* SrRhPb3 intermetallic [I4mm, tetragonal]: r2SCAN meta-GGA calculated density 9.47 g/cm^3, energy above the convex hull of competing phases 30 meV per atom, cohesive energy (E_coh) 3.54 eV per atom, total DOS at the Fermi energy 0.38 per eV per atom
* PdIn2Te3 (palladium indium telluride) [R-3m, rhombohedral]: r2SCAN with the coupling to phonons r2SCAN Sommerfeld coefficient 13.21 mJ/(mol K²)
* LiSrBr3 [P63/mmc]: a symmetry test for piezoelectricity absolute value of the piezoelectric charge constant d33 along the c axis 0.0 pC/N, highest piezoelectric coupling k² for thickness-longitudinal vibration 0.0 %, maximum longitudinal piezoelectric strain coefficient 0.0 pC/N, maximum longitudinal piezoelectric constant e33 0.00 C/m2, maximum effective transverse piezoelectric coefficient e31,f 0.00 C/m2, maximum longitudinal piezoelectric voltage coefficient 0 mV m/N
* B2 NiGa [Pm-3m, cubic], compare: structure: DFT (PBE) equilibrium volume V0 (GGA-PBE) 12.42 A^3/atom, ΔEf (PBE) -0.354 eV per atom [lab value: volume = 12.02 Å³/atom (diffraction), formation enthalpy = -91 kJ/mol (B2)]
* BaYO(BO3) [P-6, hexagonal]: r2SCAN meta-GGA modulus of elasticity in shear 47 GPa, Young's modulus (Y) 122 GPa
* ThGe2N4 [I-4]: r2SCAN meta-GGA magnetization M 0.00 Bohr magnetons per atom
* CuIn2 intermetallic [Fm-3m, cubic], wavelength: 633, thickness: 10: r2SCAN, for the best-conducting or the mean polarisation lowest plasmon energy for the most conductive or the average polarisation 11.99 eV
* Rb2Na3Nb5O15 [R3c]: r2SCAN+rVV10 formation enthalpy -2.75 eV per atom
* Li10Hf2MoN8 [C2/m]: r2SCAN meta-GGA electron effective mass m* 1.16 m₀
* NaAsTe2 [C2]: r2SCAN+rVV10 theoretical min. direct gap 0.91 eV
* ordered ZnSe0.5S0.5 [P-4m2, tetragonal]: r2SCAN meta-GGA ε_inf 5.90, wavenumber of the lowest optical phonon at the Γ point 82 cm⁻¹, highest phonon frequency at Γ with the non-analytical term correction 321 cm⁻¹, polar coupling factor 1/ε(∞) − 1/ε(0) 0.0586
* K2PdH8F12 [P-1, triclinic]: r2SCAN+rVV10 theoretical min. direct gap 2.02 eV
* NH4Cl [P-43m]: DD-r2SCANH theoretical bandgap energy 8.57 eV
* Ag2HgSiTe4 [P-42m, tetragonal]: r2SCAN with spin-orbit coupling E_inv (r2SCAN, negative for inverted bands) 0.19 eV
* MgPt(BO3)2 [R-3, rhombohedral]: HSE06 hybrid DFT theoretical bandgap energy 4.12 eV
* LiPb2InS4 (lithium lead indium sulfide) [C2/m, monoclinic]: r2SCAN+rVV10 calculated density 6.10 g/cm^3, cohesive energy (E_coh) 3.69 eV per atom
* La2CdTl intermetallic [Fm-3m, cubic]: r2SCAN meta-GGA calculated density 7.97 g/cm^3, cohesive energy (E_coh) 3.23 eV per atom, total DOS at the Fermi energy 0.464 per eV per atom
* CaTi2N3 (calcium titanium nitride) [P-3m1, trigonal]: isotropic Eliashberg theory in r2SCAN superconducting critical temperature Tc from the isotropic Eliashberg equations 12.0 K
* TlScTe2 (thallium scandium telluride) [I4/mcm, tetragonal]: r2SCAN+rVV10 cell volume per atom 33.4 A^3/atom
* ZrBeGa [P-6m2]: DFT (PBEsol) phonon-limited electrical resistivity at 300 K in the lowest-resistivity direction 17.90 micro-ohm cm, ratio of the largest to the smallest principal resistivity 1.48, phonon-limited electrical resistivity at 77 K from the Ziman formula 3.20 micro-ohm cm, phonon-limited TCR at 300 K 0.382 % per K, Drude relaxation time at 300 K 11.2 fs, Drude plasma frequency ωp from PBEsol 4.38 eV
* Li2PtH4 [P4/mmm]: r2SCAN+rVV10 cell volume per atom 9.1 A^3/atom
* RbIF2 [R-3m, rhombohedral]: r2SCAN+rVV10 magnetization M 0.00 Bohr magnetons per atom
* ordered Hg0.5Cd0.5CrO4 [C2/m, monoclinic]: G0W0 with spin-orbit coupling theoretical bandgap energy 3.45 eV
* Tm2PtO2Se2Cl2 [P-3m1]: vdW-DF-cx calculated density 7.31 g/cm^3, energy above the convex hull of competing phases 17 meV per atom